DFT results

[r2SCAN meta-GGA] LaMg2Au2Sn2 in R-3m: plasma frequency = 4.24 eV, rms Fermi velocity = 7.43 ×10⁵ m/s, resistivity times mean free path = 22.0 ×10⁻¹⁶ Ω m², lowest plasma frequency = 4.21 eV, highest plasma frequency = 4.30 eV, resistivity times mean free path along best axis = 20.9 ×10⁻¹⁶ Ω m²
[r2SCAN meta-GGA] PtRhY2 in Pmc21, orthorhombic: field gradient Vzz (Rh) = 2.44 ×10²¹ V/m², field gradient's asymmetry (Rh) = 0.87
[r2SCAN shifted to the HSE06 gap] IrTlF6 in R-3m, rhombohedral: refractive index at long wavelengths = 1.86, electronic permittivity = 3.44, refractive index at 589 nm = 1.82, birefringence at long wavelengths = 0.132, birefringence at 589 nm = 0.304, onset of direct absorption at 1 per μm = 1.72 eV
[r2SCAN meta-GGA] In3RuY in Pm-3m, cubic: wavelength (dip in reflectance) = 440 nm, reflectance (dip in reflectance) = 43 %
[r2SCAN meta-GGA] SnHfNi2 in P63/mmc, hexagonal: volume = 15.6 Å³ per atom; vs experiment: SnHfNi2 (Fm-3m): volume 15.19 Å³/atom (diffraction)
[r2SCAN+rVV10 shifted to the HSE06 gap] ULiK2Te4 in P2/m, monoclinic: refractive index at long wavelengths = 2.74, electronic permittivity = 7.52, refractive index at 589 nm = 2.65, birefringence at long wavelengths = 0.499, birefringence at 589 nm = 0.508, onset of direct absorption at 1 per μm = 1.07 eV
[r2SCAN meta-GGA] Ac2N2Se in C2/c, monoclinic: mean Bader basin volume (Ac) = 23.9 Å³, mean Bader basin volume (N) = 14.1 Å³, mean Bader basin volume (Se) = 34.6 Å³
[r2SCAN+U] Mn5Ti3O16 in Cm: other spins edge below the valence band top = 0.06 eV, other spins edge above the conduction band bottom = 0.06 eV
[r2SCAN meta-GGA] Ni3Ta2B2 in Cmmm, orthorhombic: electrons per atom (filled shells, Ta 5d) = 4.0, band centre from the Fermi level (filled shells, Ta 5d) = -3.76 eV, electrons per atom (filled shells, Ni 3d) = 8.8, band centre from the Fermi level (filled shells, Ni 3d) = -2.03 eV, electrons per atom (filled shells, B 2p) = 2.6, band centre from the Fermi level (filled shells, B 2p) = -5.26 eV
[r2SCAN meta-GGA] HfSn2 in P6222: electrons per atom (filled shells, Hf 5d) = 3.2, band centre from the Fermi level (filled shells, Hf 5d) = -1.97 eV, electrons per atom (filled shells, Sn 5s) = 1.4, band centre from the Fermi level (filled shells, Sn 5s) = -7.30 eV, electrons per atom (filled shells, Sn 5p) = 2.7, band centre from the Fermi level (filled shells, Sn 5p) = -3.24 eV
[r2SCAN meta-GGA] InZn3Sr in I4mm, tetragonal: bulk modulus = 53 GPa
[HSE06 hybrid DFT] Ag2InSn2 in P-1: computed band gap = 0.00 eV
[r2SCAN meta-GGA] Ga4Pt3RuY2 in P-4m2, tetragonal, 99Ru Mössbauer resonance: isomer shift against Ru metal (Ru) = -0.44 mm/s, quadrupole coupling (Ru) = 0.43 mm/s, field gradient Vzz (Ru) = 5.58 ×10²¹ V/m², field gradient's asymmetry (Ru) = 0.00
[r2SCAN meta-GGA] AuLa6Si2 in Immm, orthorhombic: log moment slope with log volume = 2.60, hydrostatic bulk modulus = 44.3 GPa
[r2SCAN meta-GGA] YCa2SrS4 in P2/m, monoclinic: formation energy = -2.37 eV per atom
[r2SCAN meta-GGA] V3Cu5TlO13 in P-1, triclinic: electron mass (at 13° from the normal to the bc plane) = 29 m_e